Simulation summary

* orthorhombic ZrHfSi2 (zirconium hafnium silicide) (Pmmm): r²SCAN+rVV10 near-Fermi-level density of states (DOS, window half-width ≈ 0.2 eV) 0.414 states/eV per atom, avg. Fermi velocity v_F 4.469 10⁵ m/s
* Bi2FeGaO6 (R3): DFT (PBEsol) maximum site-projected spin moment 3.924 μ_B
* rhombohedral FeNi intermetallic (R-3m): AM05 net magnetization 1.5 Bohr magnetons per atom [measured: Fe0.5Ni0.5 (alloy, Fm-3m): saturation moment per atom = 1.69 μB (experimental value quoted from Swartzendruber et al.)]
* monoclinic rubidium hydrogen sulphate (P2_1/c): DFT (PBEsol) volume per atom 15 A^3/atom
* SiGe (Pmna), -3% biaxial strain in the (001) plane: DFT-LDA volume per atom 20 A^3/atom
* rhombohedral barium fluorogermanate (R-3m), ε_biax = +1.6% in the (0001) plane: MACE-MPA-0 (machine-learned potential) lowest zone-centre optic mode frequency (negative when imaginary) 42.60 cm^-1
* orthorhombic HfVSiGe (Pmm2), ε_biax = +2.4% in the (001) plane: DFT (PBEsol) volume per atom 16 A^3/atom
* tetragonal Ge5Sn (I-4m2): DFT (PBE) ρ 5.150 g/cc, nearest-neighbor distance averaged over all atoms 2.542 Å, cell parameter a 4.179 Å, c-axis length 17.79 Å, average nearest-neighbor distance at the 4-coordinate Sn site 2.643 Å
* triclinic HfZr3S8 (hafnium zirconium sulfide) (P1), -2.4% uniaxial deformation along [100]: DFT (PBE) cell parameter a 6.025 Å, b 6.436 Å, c-axis length 6.411 Å, ρ 4.790 g/cc, nearest-neighbor distance averaged over all atoms 2.546 Å, minimum distance from Zr to its nearest neighbors 2.500 Å
* tetragonal palladium monoselenide (P4_2/m), ε_biax = -3% in the (001) plane: DFT (PBE) near-Fermi-level density of states (DOS, window half-width ≈ 0.4 eV) 0.268 states/eV per atom, strain-induced change in total energy 15.87 meV/atom, ⟨σ_∥⟩ (tension positive) -4.140 GPa
* ScAgSe2 (R3m): DFT (PBE) hole effective mass m_h* harmonically averaged over directions 0.325 m_0
* monoclinic Au3CuSn4 intermetallic (P2/m), +1.5% uniaxial deformation along [001]: r2SCAN meta-GGA first-shell Au bond distance (max.) 2.971 Å, average strain perpendicular to the loading direction -0.624 %
* orthorhombic WMoO6 (tungsten molybdenum oxide) (Pmm2), under an applied pressure of 20 GPa: DFT (PBE) theoretical minimum direct band gap 0.527 eV
* rock-salt TiN (Fm-3m): DFT (PBE) (remark: without LO-TO splitting) highest-frequency Γ mode without LO–TO splitting 507 cm^-1
* Na2TiWO6 (R3), at 6 GPa: DFT (PBEsol) theoretical energy gap 3.8 eV
* triclinic CuC2N2S2 (P-1), ε_biax = +1% in the (010) plane: PBE+D3(BJ) near-Fermi-level density of states (DOS, window half-width ≈ 0.2 eV) 0.247 states/eV per atom, strain-induced change in total energy 0.101 meV/atom, ⟨σ_∥⟩ (tension positive) 0.207 GPa